Calculations on InGaAl3P5 (space group Imm2, no. 44) (under biaxial strain of -1% in the (001) plane) with HISS yield a computed minimum direct band gap of 2.647 eV. With HSE06, we obtain for Cs2NaLiMn2Te4 (space group C222, no. 21) (remark: not the ground state) a highest phonon frequency at q = 0 for the cell used in the calculation of 326.7 cm^-1, a highest spin magnetic moment among all atomic sites of 4.693 μB and an energy of mixing ΔE_mix (reference states: CsLiMnTe2 and CsNaMnTe2, both in space group I-4m2) of -3.348 meV per atom. With PBEsol, we obtain for BaRhAsO6 (space group P312, no. 149) a magnetic moment of 0.2 Bohr magnetons per atom. Calculations on PdPtSn2S8 (space group P-1, no. 2) (under biaxial strain of +2.4% in the (100) plane) with HSE06+D3(BJ) yield a computed band gap of 0.9 eV. With rev-vdW-DF2, we obtain for InCuSe2 (space group R-3m) an electronic density of states near the Fermi level (within about 0.2 eV) of 0.125 states/eV per atom, an elastic stiffness c11 of 56.72 GPa, an elastic stiffness c12 of 25.68 GPa, an elastic stiffness c13 of 35.76 GPa, an elastic stiffness c33 of 165.5 GPa and an elastic stiffness c44 of 0.73 GPa. Calculations on Sc4PAsBi2 (space group P2/m, no. 10) (at 1.5 gigapascals) with HSEsol+SOC yield a volume of 22 Å³ per atom. With PET-OMAD-S (machine-learned potential), we obtain for Mg2Cd2BeTe5 (space group R3m, no. 160) a lowest zone-center optical phonon frequency (negative if imaginary) of 20.24 cm^-1, a Tr(κ_L)/3 at 300 K of 3.530 W/(m K), a lattice contribution to the thermal conductivity normal to the c axis at 300 K of 3.893 W/(m K), a lattice contribution to the c-axis thermal conductivity at 300 K of 2.805 W/(m K) and a directionally averaged lattice thermal conductivity at 300 K without isotope scattering of 3.603 W/(m K). With HSE06, we obtain for ZrRhAg2 (space group I4/mmm, no. 139) a lowest zone-center optical phonon frequency (negative if imaginary) of 108.6 cm^-1. Calculations on SnSi3 (space group Imm2, no. 44) with HSE06 yield a computed band gap of 0.7 eV. With LDA, we obtain for TiS (space group P63/mmc, no. 194) a volume of 14 Å³ per atom. In the lab, it shows a volume of 15.18 Å³/atom (diffraction). Calculations on SbGa3Se4Te2 (space group Cm, no. 8) with r²SCAN yield a computed band gap of 1.0 eV. Calculations on ScZrRuRh (space group P4mm, no. 99) with vdW-DF3-opt2 yield a formation energy per atom of -0.8 eV/atom. Calculations on CoNi2Pd (space group R-3m, no. 166) with HSE06 (remark: doubtful: the cells may be in different spin or electronic states, so their differences needn't come from the stated change) yield a magnetic moment of 1.0 Bohr magnetons per atom. With r2SCAN+D4, we obtain for MgLuNO (space group Pmma, no. 51) a lowest zone-center optical phonon frequency (negative if imaginary) of 75.91 cm^-1, a mean electronic dielectric constant ε_∞ of 4.566 and a n_∞ (orientational average) of 2.137. With SevenNet-l3i5 (machine-learned potential), we obtain for Cd2ThS4 (space group Cmmm) a formation energy per atom of -1.1 eV/atom. Calculations on Ru2IrSi3 (space group P4/mmm, no. 123) with LDA yield an electronic density of states near the Fermi level (within about 0.2 eV) of 0.508 states/eV per atom. With PBEsol, we obtain for CdZn5S6 (space group Pmm2) a volume of 20 Å³ per atom. With r²SCAN, we obtain for TaVMoP3 (space group Cm, no. 8) a ρ(300 K) of 26 μΩ·cm. Calculations on hexagonal diamond Sn (space group P63/mmc) (-0.5% biaxial strain in the (0001) plane) with r²SCAN yield an a-axis length of 4.607 Å, a c-axis lattice parameter of 7.642 Å, a density of 5.614 g/cm3, an average distance from each atom to its closest neighbor of 2.831 Å, a shortest bond length from Sn to its first coordination sphere of 2.831 Å and a first-shell Sn bond distance (max.) of 2.851 Å. In experiments on unstrained Sn (A5, I41/amd), the density is 7.3 g/cm³ (298 K). With r²SCAN, we obtain for perite (PbBiO2Cl) a volume of 20 Å³ per atom. As measured, it has a volume of 19.49 Å³/atom (diffraction). With r²SCAN, we obtain for Cd2La2CuAgP4 (space group Cm, no. 8) (remark: doubtful) an average electron effective mass of 0.35 m_e. Calculations on GaAlN2 (space group P4/nmm, no. 129) (at 4 gigapascals) with r2SCAN+D3(BJ) yield a volume of 9 Å³ per atom. Calculations on CaLiPb (space group I4/mmm) with WC yield an electronic density of states near the Fermi level (within about 0.2 eV) of 0.640 states/eV per atom. With PBEsol, we obtain for Co2HfGa (space group P4/mmm, no. 123) (under biaxial strain of +3% in the (001) plane) a volume of 13 Å³ per atom.